Simulation summary

PBE+D3(BJ) run on NbSeTe (P-6m2) finished: lattice parameter a = 3.496 Å, lattice constant c = 13.14 Å
r2SCAN meta-GGA run on MoTe2 (P21/m), sheet, 1 layer finished: electron work function = 4.5 eV; vs lab value: MoTe2 (1T' (monoclinic), P21/m): work function 4.5 eV (film, UPS)
revPBE run on CsF6RbSn(11-20) slab (P3m1), 6.2 Å slab finished: calculated band-gap energy = 5.3 eV
PET-OMat-S (machine-learned potential) run on lanthanum niobate (I4_1/a), neutral Nb interstitial (Nb_{i}), relative to the pure elements, supercell of 24 atoms finished: defect formation enthalpy ΔHf = 2.9 eV
DFT (PBEsol) run on CSiSnTa (Pmm2), Al substitutional on Ta (Al_{Ta}), x_Al = 12.5% finished: lattice parameter a = 2.984 Å, b = 3.126 Å, lattice constant c = 7.196 Å, doped-site bond distance d_avg, averaged over the 8 nearest neighbours = 3.045 Å, per-atom volume change ΔV/V0 = 1.552 %
DFT (PBE) run on CrHf2N3 (P-3m1) finished: average DOS within approximately ±0.4 eV of the Fermi level = 0.323 states/eV per atom, spin polarization near the Fermi level = -10.72 %, largest on-site spin moment = 1.814 Bohr magnetons
PBEsol+D3(BJ) run on ordered Ga0.2Al0.8P0.6As0.4 (Cm), neutral missing Al atom (V_{Al}) (next to 2 As and 2 P), supercell size: 30 atoms (remark: doubtful: the moment doesn't fit the electron count, so bands are partly filled on this k-mesh) finished: cell spin magnetic moment = 0.653 Bohr magnetons, largest on-site spin moment = 0.186 Bohr magnetons
PBE+D3(BJ) run on tantalum ditelluride (R-3m), sheet, 3-layer slab finished: average DOS within approximately ±0.2 eV of the Fermi level = 0.631 states/eV per atom
MACE-MPA-0 (machine-learned potential) run on As2Cl2VZr (Pm), sheet, 1-layer (remark: doubtful: it includes the strain energy of another functional's geometry) finished: ΔEf = -0.8 eV/atom
DFT-LDA run on Al2CS (P3m1), Sn substitutional on Al (Sn_{Al}) (4-fold site), 1 in every 18 substituted (remark: doubtful: the moment doesn't fit the electron count, so bands are partly filled on this k-mesh) finished: calculated largest energy gap near the Fermi level = 1.039 eV, calculated energy separation between the highest filled and lowest empty states = 0.000 eV
DFT (PBEsol) run on ordered Sn0.5Si0.25Ge0.25O2 (Pmmm) finished: volume = 11 Å3/atom
DFT (PBEsol) run on yttrium orthoaluminate(11-20) slab (R-3c), 10.6 Å slab finished: conduction band minimum below the vacuum level = 2.6 eV
TPSS run on Al2As3Ga(100) slab (I-4m2), 6.0 Å slab finished: conduction band minimum below the vacuum level = 5.0 eV
LAK run on ordered Ga0.5Al0.5P(11-20) slab (R3m), 7.8 Å slab finished: ionization energy = 6.0 eV
DFT (PBE) run on hexagonal zinc sulfide finished: calculated band-gap energy = 2.3 eV; vs lab value: band gap 3.91 eV (2H, 2 K, gap at Gamma)
DFT-LDA run on AsGa3Sb2(100) slab (Imm2), 4.3 Å slab finished: conduction band minimum below the vacuum level = 4.0 eV